Formula & Symmetry & Case & Method & Calculated energy band gap [eV] & experiment \\
\hline
stibnite diantimony trisulfide & - & on the r2SCAN+rVV10 structure & an optimally tuned hybrid with spin-orbit coupling & 1.78 & band gap 1.7 eV (antimonite) \\
CsB3O5 (caesium triborate) & P212121 & - & r²SCAN0 & 8.32 & optical gap 7.42 eV (absorption edge) \\
LiCaAlF6 & P-31c & - & HSE06 & 10.11 & band gap 12.65 eV (single crystal, synchrotron VUV reflection and luminescence excitation spectra) \\
BaHgS2 & Pmc21 & - & r²SCANh & 2.00 & - \\
LuFe2O4 & R-3m & - & PBEsol & 0.00 & band gap 0.5 eV (optical spectroscopy) \\
Co4Nb2O9 & P-3c1 & - & r²SCANh & 2.54 & - \\
orthorhombic lanthanum indium oxide & Pnma & on the r2SCAN structure & B3LYP & 4.64 & - \\
bowieite (dirhodium trisulfide) & - & - & HSEsol & 1.15 & band gap 0.8 eV (orthorhombic, thermal gap) \\
iridarsenite (iridium diarsenide) & - & - & PBE0 & 2.06 & optical gap 1.0 eV (arsenopyrite type, powder, 298 K, approximate value, diffuse reflectance) \\
bixbyite In2O3 & Ia-3 & - & HSE06 & 2.67 & band gap 2.7 eV (300 K, indirect) \\
ZrW2O8 & P213 & - & r²SCAN+rVV10 & 4.16 & band gap 4.0 eV (powder) \\
KEuGeS4 & P21 & - & PBE0 & 1.74 & band gap 1.71 eV \\